r2SCAN meta-GGA run on Ga₂AlN₃ (#20) finished: atomic volume = 11.1 Å³/atom
r2SCAN meta-GGA run on Hf₈Ru₃Pt (#123) finished: computed band-gap energy = 0.00 eV
MACE-MPA-0 (machine-learned potential) run on CoCu4Al7 (Cmm2), at 4 GPa finished: atomic volume = 13.7 Å³/atom
HSE06 hybrid DFT run on Cs₂NaVClF₅ (#107) finished: formation energy = -2.92 eV/atom
DFT (PBEsol) run on Fe2Te3 (R-3) finished: atomic volume = 19.9 Å³/atom
PET-OMat-S (machine-learned potential) run on YZrN₂ (#123) finished: minimum optical phonon frequency ω_min at the Γ point (imaginary modes negative) = 195.7 cm-1
HSE06 hybrid DFT run on LaPO4 (I41/a) finished: atomic volume = 12.3 Å³/atom; vs experiment: LaPO4 (P21/c): volume = 12.66 Å³/atom (diffraction)
vdW-DF run on Mg5TeSe4 (Immm), +1% biaxial strain in the (100) plane finished: computed min. direct gap = 1.044 eV
HSE06 hybrid DFT run on MgCd₂Zn₂O₅ (#119), -0.8% biaxial strain in the (001) plane finished: optical reflectivity at a wavelength of 589 nm = 16.05 %, refractive index at a wavelength of 589 nm = 2.319, Im(ñ) at 589 nm = 0.184, refractive index at a wavelength of 193 nm = 1.889, Im(ñ) at 193 nm = 0.401
r2SCAN+D4 run on C16H28CuN2O2 (C2/c), -1.5% biaxial strain in the (100) plane finished: magnetic moment per atom = 0.02 μ_B/atom
HSE06 hybrid DFT run on ordered LaAs₀.₈Sb₀.₂ (#139) (remark: doubtful: it includes the strain energy of another functional's geometry) finished: formation energy = -1.75 eV/atom
PBEsol+SOC run on Fe₂In₃ (#164), +2% biaxial strain in the (0001) plane finished: magnetic moment per atom = 0.87 μ_B/atom